Calculated properties

## SbSeCl (C2)
PET-OMAD-S+D3(BJ) (machine-learned potential) results
enthalpy of formation: -0.45 eV per atom

## BaWSe3 (Pm-3m)
PET-OMat-S (machine-learned potential) results
enthalpy of formation: -0.69 eV per atom

## D019 MoIr3, biaxial ε_∥ = -1.5%, (0001) plane
MACE-MPA-0 (machine-learned potential) results
volume per atom: 14.2 Å³/atom
experimental value: unstrained MoIr3 (P63/mmc): volume 14.29 Å³/atom (diffraction)

## MgMnO2 (P21/m), strained +2.25% in shear between [100] and [010]
rigid-ion Morse (force field) results
elastic strain energy: 1.377 meV/atom
τ: 1.920 GPa

## LaCoAl6 (P4/mmm)
PET-OMat-S (machine-learned potential) results
Hill-averaged shear modulus G_H: 53.13 GPa
VRH Young's modulus: 131.3 GPa
single-crystal elastic constant C11: 148.2 GPa
single-crystal elastic constant C12: 43.37 GPa
single-crystal elastic constant C13: 54.32 GPa
single-crystal elastic constant C33: 145.5 GPa

## C9H3Cl2NO2S (C2/c)
r²SCAN+D4 results
volume per atom: 13.0 Å³/atom
experimental value: volume 13.11 Å³/atom (120 K, diffraction)

## Cs2AgBiBr6 (Fm-3m), +3% biaxial strain in the (111) plane, other dimensions held
TPSS results
elastic strain energy: 8.054 meV/atom
direction-averaged in-plane stress σ_ip (positive for tension): 1.093 GPa

## UCuBi2 (P4/nmm)
AM05 results
remark: not the ground state
computed energy gap: 0.00 eV